Simulation summary

MnBi2Te4 in R-3m, 2D slab, 1 layer
functional: r2SCAN+rVV10
remark: not the ground state
maximum spin magnetic moment on a single atom: 4.421 μ_B

VZr2NbO8 in I-4
functional: AM05
maximum spin magnetic moment on a single atom: 1.742 μ_B

Hf2ZrTiO8 in Pm, N substituting for O (site 1 of 8), 1 in 16
functional: PBE
remark: doubtful
maximum spin magnetic moment on a single atom: 0.479 μ_B

barium zirconate (BaZrO3) in I4/mcm, neutral Ba vacancy (VBa), 30-atom cell
functional: PBE
maximum spin magnetic moment on a single atom: 0.119 μ_B

wolframite nickel tungstate
functional: r²SCAN
remark: not the ground state
maximum spin magnetic moment on a single atom: 1.625 μ_B
measured: ordered moment 2.25 μB (single crystal, for Ni, single-crystal neutron diffraction)

Ba2Mn2Bi2O in P63/mmc
functional: HSE06
remark: not the ground state
maximum spin magnetic moment on a single atom: 3.849 μ_B

L21 Ni2MnSn(110) slab, 4.3 Å film
functional: PBE
remark: doubtful: differences from other cells or methods may come from unequal k-meshes, smearings or other settings
maximum spin magnetic moment on a single atom: 3.719 μ_B

CdZn5S6 in P3m1, neutral Zn vacancy (VZn) (site 3 of 5), 36-atom cell
functional: PBE+D3
maximum spin magnetic moment on a single atom: 0.000 μ_B

cobalt blue (CoAl2O4)
functional: WC
maximum spin magnetic moment on a single atom: 2.571 μ_B
measured: ordered moment 1.9 μB (spinel, for Co, 3 K, neutron powder diffraction)

TiVO4(100) slab in I-4m2, 3.8 Å film
functional: r²SCAN
maximum spin magnetic moment on a single atom: 0.685 μ_B

cubic barium fluoride, neutral Ba vacancy (VBa), 24-atom cell
functional: PBEsol
maximum spin magnetic moment on a single atom: 0.146 μ_B

NaCrSe2(11-20) slab in R-3m, 3.7 Å film
functional: PBEsol
maximum spin magnetic moment on a single atom: 2.734 μ_B

willemite-II silicon nitride, substitutional C on the N site (CN), 1 in 16
functional: PBEsol+D3(BJ)
maximum spin magnetic moment on a single atom: 0.492 μ_B

CoNiTi2O6 in R3
functional: PBEsol
remark: not the ground state
maximum spin magnetic moment on a single atom: 2.378 μ_B

MnFeAl2F10 in C2/m
functional: r2SCAN+rVV10
maximum spin magnetic moment on a single atom: 4.142 μ_B

V2ClF2Br3, 2D slab
functional: HSE03
maximum spin magnetic moment on a single atom: 1.566 μ_B